Calculated properties

| formula | symmetry | case | theory | remark | result | experiment |
|---|---|---|---|---|---|---|
| HfMgO3(10-11) slab | R-3 | film 4.4 angstroms in thickness | HSE | - | VBM depth below vacuum 6.52 eV | - |
| SnZrHf2S8 | C2/m | atomically thin sheet, 3 monolayers | r2SCAN+D3(BJ)-ATM+SOC | - | electron affinity (EA) 5.59 eV | - |
| Ca2PdIn | P4/mmm | (110) surface, 5.0 Å film | r²SCAN | - | vacuum work function 3.04 eV | - |
| NbSiSb | P4/nmm | (100) surface, 3.6 Å film | LDA | - | calculated E_gap 0.00 eV | - |
| Sc3C2Sb | P6_3/mmc | neutral V_Sc defect (3-fold site), 36-atom host supercell, chemical potentials taken from the elemental phases | r²SCAN | - | formation energy E_f 6.23 eV | - |
| Ru5W(10-10) slab | P-62m | film 4.1 angstroms in thickness | HSE12s | - | calculated E_gap 0.00 eV | - |
| Al3Co5ZnSi6 | C2/m | intermediate pair configuration | r²SCAN | doubtful | pair association energy (negative favors association) 0.507 eV | - |
| cubic FeBaO3 | Pm-3m | Mn_Fe defect, site fraction 1/7 | r²SCAN | - | doped-site bond distance d_avg, averaged over the 6 nearest neighbours 1.973 angstrom | - |
| Cd2CaSbBr3 | P4/mmm | - | r²SCAN | - | reflectivity R(λ = 589 nm) 22.36 %; optical constant n at 589 nm 2.583; imaginary part of the refractive index at 589 nm 0.684; optical constant n at 193 nm 1.554; imaginary part of the refractive index at 193 nm 1.159 | - |
| Cu2Rh | P-3m1 | - | HSEsol | - | near-Fermi-level density of states (DOS, window half-width ≈ 0.4 eV) 0.453 states/eV per atom | - |
| WNbHfC3 | P3m1 | - | GGA-PBEsol | without LO-TO splitting | top zone-centre optical mode 646 cm^-1 | - |
| InFe2Zr2 | P4/mbm | Hf_Zr defect, site fraction 1/12 | GGA-PBEsol | - | unit cell dimension a 7.087 angstrom; cell parameter along the c axis 3.375 angstrom; doped-site bond distance d_avg, averaged over the 6 nearest neighbours 2.689 angstrom; relative variation of the volume per atom -0.176 % | - |
| Cu4La2AsP3 | Amm2 | - | MACE-MPA-0 (machine-learned potential) | - | GH 36.71 GPa; Young's modulus (Voigt–Reuss–Hill average) 96.90 GPa; maximum phonon frequency at Γ (simulation cell) 270.0 cm^-1; formation energy referenced to the I4/mmm phases of LaCu2P2 and LaCu2As2 -2.395 meV/atom; isotropic Poisson ratio (VRH) 0.320; polycrystalline longitudinal sound velocity 4.563 km s⁻¹ | - |
| NaMnCl3 | R-3 | - | r2SCAN+rVV10 | - | mean atomic volume 22.7 Å^3/atom | volume = 23.36 Å³/atom (diffraction) |
| low cristobalite (SiO2) | - | Cd_Si defect, site fraction 1/8 | HSE | doubtful: the cell isn't fully relaxed | ΔE_sub 10.95 eV | - |
| Bi4Ti(001) slab | C2/c | film 4.5 angstroms in thickness | HISS | doubtful: it includes the strain energy of another functional's geometry | γ_surf 0.42 J m⁻² | - |
| B8 AlAs | - | - | GGA-PBEsol | - | bulk elastic modulus 90 GPa | bulk modulus = 73 GPa (NiAs type, high-pressure phase, extrapolated to zero pressure, EDXD) |
| NbY4N5(110) slab | I4 | film 10.6 angstroms in thickness | GGA-PBEsol | - | vacuum work function 1.76 eV | - |
| MoV2Si | P4_2/mmc | neutral Si_V defect, 32-atom host supercell, chemical potentials taken from the elemental phases | r2SCAN+D3(BJ)-ATM | doubtful: it includes the strain energy of another functional's geometry | formation energy E_f 1.07 eV | - |
| AuPtCa2 | Fm-3m | Na_Ca defect, site fraction 1/16 | r2SCAN+SOC | - | near-Fermi-level density of states (DOS, window half-width ≈ 0.4 eV) 0.431 states/eV per atom | - |
| B6C | R-3m | Ga_C defect, Ga doping level: 25% | HSE | doubtful: the average over energy may be far from the value at the Fermi level itself, and can even change the other way | near-Fermi-level density of states (DOS, window half-width ≈ 0.4 eV) 0.095 states/eV per atom | - |
| Ba3Al2GeSi | - | (100) film, about 11 Å thick (on the ordered crystal's own axes), with Mg for the outermost Al | GGA-PBEsol | - | mean NN distance 2.917 angstrom; distance between the outermost atomic planes 9.267 angstrom; shortest interatomic distance between a substituted site and the remainder of the film 2.685 angstrom | - |
| Sc4Li3AgSe8 | I-4 | - | HSE | - | calculated E_gap 1.58 eV | - |
| BiGaO3 | P-1 | neutral O interstitial, 30-atom cell | HSE | doubtful: the cell isn't fully relaxed | calculated largest gap near EF 3.022 eV; calculated energy gap between occupied and unoccupied states 3.022 eV | - |